First-principles data

formula  symmetry  functional  cell volume per atom [Å³/atom]  measured
Na<sub>2</sub>AlCrF<sub>8</sub>  Cmmm  r2SCAN+U  12  -
YZr2Fe  Immm  r2SCAN meta-GGA  22  -
CdBr  C2/m  r2SCAN+rVV10  29  -
C<sub>18</sub>H<sub>11</sub>O<sub>7</sub>PRe<sub>2</sub>  P-1  r2SCAN+rVV10  12  -
BaHfF<sub>6</sub>  R-3m  r2SCAN meta-GGA  15  -
Fe<sub>2</sub>B<sub>2</sub>O<sub>5</sub>  P1  r2SCAN+U  10  -
BaSr5  C2/m  r2SCAN meta-GGA  58  -
RbNiU2S4  Cmcm  r2SCAN meta-GGA  23  -
Na<sub>2</sub>Cr<sub>2</sub>SiS<sub>6</sub>  C2/m  r2SCAN meta-GGA  19  -
Fr<sub>2</sub>RbPdF<sub>6</sub>  I4/mmm  r2SCAN meta-GGA  21  -
Na<sub>3</sub>Ce<sub>3</sub>TiS<sub>8</sub>  R-3m  r2SCAN meta-GGA  25  -
NaLa<sub>4</sub>Se<sub>5</sub>  I4/m  r2SCAN+rVV10  28  -
cubic Laves phase LaAl<sub>2</sub>  Fd-3m  r2SCAN meta-GGA  22  -
CsSbCl<sub>4</sub>  C2/m  r2SCAN+rVV10  30  -
C13H13NO5  Pc  r2SCAN+rVV10  9  -
C<sub>22</sub>H<sub>18</sub>O<sub>8</sub>  P-1  r2SCAN+rVV10  9  volume 9.90 Å³/atom (298 K, diffraction)
Ti3Rh4As4  Pm  r2SCAN meta-GGA  16  -
BaPt<sub>2</sub>P  I4<sub>1</sub>/amd  r2SCAN+rVV10  26  -
C<sub>13</sub>H<sub>12</sub>N<sub>2</sub>O<sub>3</sub>  P-1  r2SCAN+rVV10  9  -
LaFe2SiP  I4mm  r2SCAN meta-GGA  17  -
LiTiSi<sub>2</sub>O<sub>6</sub>  C2/c  r2SCAN+U  11  -
ordered Hf<sub>0.8</sub>Ti<sub>0.2</sub>Rh  P4/mmm  r2SCAN meta-GGA  17  -
Gd<sub>4</sub>Zn<sub>3</sub>Si<sub>5</sub>  Pmm2  r2SCAN meta-GGA  20  -
C<sub>2</sub>H<sub>10</sub>Cl<sub>2</sub>N<sub>2</sub>  P2<sub>1</sub>/c  r2SCAN+rVV10  9  volume 9.33 Å³/atom (100 K, diffraction)
Sc<sub>6</sub>Co<sub>2</sub>Zn  Immm  r2SCAN meta-GGA  19  -
Na<sub>2</sub>Ga<sub>2</sub>GeO<sub>6</sub>  C2/m  r2SCAN meta-GGA  11  -
Ba2NiSb2  C2/m  r2SCAN+rVV10  32  -
BiGe<sub>2</sub>Te<sub>4</sub>  Cmcm  r2SCAN+rVV10  29  -
Na<sub>2</sub>LiInBr<sub>4</sub>  Cmcm  r2SCAN+rVV10  27  -
Y<sub>5</sub>Sb<sub>4</sub>S  Immm  r2SCAN+rVV10  28  -
Ca2Pt4InGe3  P-4m2  r2SCAN meta-GGA  19  -
ScMoGe  Pnma  r2SCAN meta-GGA  17  -